AuCd [P63/mmc, hexagonal]; r²SCAN; volume per atom: 22.3 Å³ per atom; vs lab value: AuCd (Pm-3m): volume = 18.30 Å³/atom (diffraction)
ThO2 [Fm-3m], +2% biaxial strain in the (001) plane, other dimensions held; PBEsol+D3(BJ)-ATM (remark: without LO-TO splitting); highest Γ-point phonon frequency: 450 cm⁻¹; vs lab value: unstrained ThO2 (Fm-3m): highest zone-centre phonon = 465.7 cm⁻¹ (Raman)
MgO, biaxial ε∥ = +1.6%, (001) plane; GW (G0W0 from PBE); calculated min. direct gap: 6.920 eV; vs lab value: unstrained MgO (Fm-3m): band gap = 7.8 eV
ErGa2 [P6/mmm, hexagonal], biaxial ε∥ = -0.5%, (10-10) plane; DFT-LDA; net magnetization: 0.80 Bohr magnetons per atom
LiNbS2 [P3m1, trigonal]; GGA-PBEsol; mass density: 4.303 g/cm³; mean nearest-neighbour (NN) spacing: 2.479 Å; lattice parameter a: 3.307 Å; lattice constant c: 26.72 Å
Nb4AlTe8 [F-43m], +3% biaxial strain in the (111) plane, other dimensions held; optB88-vdW; calculated E_gap: 0.00 eV
LuNbP2I2 [Pm, monoclinic]; PBE+D3(BJ) (remark: doubtful); electron effective mass: 0.93 m_e
Na4SnO3 [Cc], -2.4% biaxial strain in the (100) plane; r²SCAN; reciprocal of the direction-averaged inverse hole effective mass: 2.003 m_e; strain energy Es: 4.646 meV per atom; average in-plane stress (tensile positive): -1.951 GPa
Zn2NCl [P3m1], +3% biaxial strain in the (0001) plane; PBE+D3(BJ); volume per atom: 17.3 Å³ per atom
LaCo3B4O12 [R32], +2% biaxial strain in the (0001) plane; LAK; electron effective mass: 2.16 m_e
cristobalite-type BPO4 [I-4, tetragonal]; mBJ (remark: doubtful); reciprocal of the direction-averaged inverse hole effective mass: 4.978 m_e
In2Al2P3Bi [Pm, monoclinic]; GGA-PBEsol; volume per atom: 25.4 Å³ per atom
NiCuAl4 [Cmmm, orthorhombic], constrained to the PtCuAl4 lattice; GGA-PBEsol; mean nearest-neighbour (NN) spacing: 2.524 Å; ⟨d⟩ from the Ni site to its 10 NNs: 2.590 Å
ZnSnN2 [P-6m2]; MACE-MPA-0 (machine-learned potential) (remark: doubtful: it includes the strain energy of another functional's geometry); E_f: 0.68 eV/atom
PbSnO3 [R3c, rhombohedral]; PET-OMat-S (machine-learned potential); volume per atom: 14.2 Å³ per atom; vs lab value: PbSnO3 (Fd-3m): volume = 15.39 Å³/atom (diffraction)
Bi2NbTe3 [P-3m1, trigonal], constrained to the Bi2SbTe3 lattice; DFT-LDA (remark: doubtful); electronic density of states near the Fermi level (within about 0.2 eV): 1.233 states/eV per atom
ZnReN2 [P63/mmc, hexagonal]; GGA-PBEsol; electronic density of states near the Fermi level (within about 0.2 eV): 0.249 states/eV per atom
Be3CS [P3m1]; PBE+D3(BJ); volume per atom: 10.1 Å³ per atom
GeSi2P4 [P21/m, monoclinic], biaxial ε∥ = -1.2%, (100) plane; PET-OMat-S (machine-learned potential); volume per atom: 22.3 Å³ per atom
SnSiC2 [P3m1]; SevenNet-l3i5 (machine-learned potential); GH: 96.41 GPa; VRH Young's modulus: 244.7 GPa; elastic stiffness constant C11: 307.6 GPa; elastic stiffness constant C12: 126.2 GPa; elastic stiffness constant C13: 86.02 GPa; elastic stiffness constant C33: 381.2 GPa
YSc2N3 [C2/m, monoclinic], C2/m ordered phase, 44% dissimilar pairs; PET-OMAD-S+D3(BJ) (machine-learned potential); volume per atom: 11.9 Å³ per atom
VMnFe4 [P-6m2, hexagonal], biaxial ε∥ = +1.5%, (0001) plane; GGA-PBEsol (remark: doubtful: the average over energy may be far from the value at the Fermi level itself, and can even change the other way); electronic density of states near the Fermi level (within about 0.4 eV): 1.359 states/eV per atom; near-EF spin polarization: -0.57 %
natrite (Na2CO3); GGA-PBE (remark: without LO-TO splitting); highest Γ-point phonon frequency: 1405 cm⁻¹; vs lab value: Na2CO3 (C2/m): highest zone-centre phonon = 1425 cm⁻¹ (film, 80 K, infrared absorption)
ordered CdS0.75Te0.25 [P3m1, trigonal]; PET-MAD-S 1.6 (machine-learned potential) (remark: without LO-TO splitting); highest Γ-point phonon frequency: 291 cm⁻¹
hafnon (HfSiO4); HSE; calculated E_gap: 7.28 eV; vs lab value: HfSiO4 (amorphous): band gap = 6.0 eV
ZrTiI8 [P2]; PBE+D3(BJ); ⟨d⟩ from the Zr site to its 6 NNs: 2.864 Å
NiCoPt2 [Cmmm, orthorhombic], +2% biaxial strain in (010), no Poisson relaxation; vdW-DF-cx; electronic density of states near the Fermi level (within about 0.2 eV): 1.341 states/eV per atom; avg. Fermi velocity vF: 2.831 10⁵ m/s; near-EF spin polarization: -62.44 %; largest local spin magnetic moment μ_spin: 1.865 μ_B
NaCl-type NaI, biaxial ε∥ = +2.4%, (110) plane; DFT-LDA; volume per atom: 31.4 Å³ per atom; vs lab value: unstrained NaI (Fm-3m): volume = 33.90 Å³/atom (diffraction)
GeSi2N4 [P21/m, monoclinic], biaxial ε∥ = +2%, (001) plane; GGA-PBE; longest Ge bond length in the first coordination shell: 1.881 Å; strain component in the direction normal to (001): -1.446 %
ordered Sn0.5Si0.5O2 [P21, monoclinic], biaxial ε∥ = +1.6%, (100) plane; rigid-ion Morse (force field); average in-plane stress (tensile positive): 0.303 GPa
CuCl2, freestanding sheet, ΔL/L0 = +3% along the in-plane direction orthogonal to a shortest lattice vector, other dimensions clamped; GGA-PBE; largest local spin magnetic moment μ_spin: 0.058 μ_B; strain energy Es: -0.481 meV per atom; in-plane uniaxial stress (+ tensile, − compressive): 0.083 N/m
CrNbS4 [P-6m2]; rVV10 (remark: doubtful); volume per atom: 18.4 Å³ per atom